Calculated properties

ZnRuO4 in P2/c by DFT-r2SCAN -> incompressibility 162 GPa
BeB2C2 in Pbcn by DFT-r2SCAN -> incompressibility 158 GPa
BiPtK in P213 by DFT-r2SCAN -> incompressibility 35 GPa
Hf5N4 in I4/m by DFT-r2SCAN -> incompressibility 241 GPa
VTiH3 in R3m by DFT-r2SCAN -> incompressibility 132 GPa
Ni3MgO4 in Pm-3m by DFT-r2SCAN -> incompressibility 204 GPa
LaSeS in P21/c by DFT-r2SCAN -> incompressibility 72 GPa
Be2(BO3)(OH)·H2O in P1 by DFT-r2SCAN -> incompressibility 78 GPa
Fe2O3 in Ia-3 by r2SCAN+U -> incompressibility 202 GPa; vs lab value: Fe2O3 (R-3c): bulk modulus = 231 GPa (powder, X-ray diffraction under hydrostatic compression below 30 kbar)
LaCr3O6 in Pnma by r2SCAN+U -> incompressibility 187 GPa
TaScO4 in I41md by DFT-r2SCAN -> incompressibility 213 GPa
alpha-MoCuO4 by r2SCAN+U -> incompressibility 57 GPa; vs lab value: MoCuO4 (α, P-1): bulk modulus = 62 GPa (third-order Birch-Murnaghan fit, B' = 5.1, high-pressure powder XRD)